Benchmark for Ta5Ga2Sn (I4/mcm)

Band gap. Calculations give 0.00 eV with DFT-r2SCAN. Experiment gives 0 eV (a metal, no gap).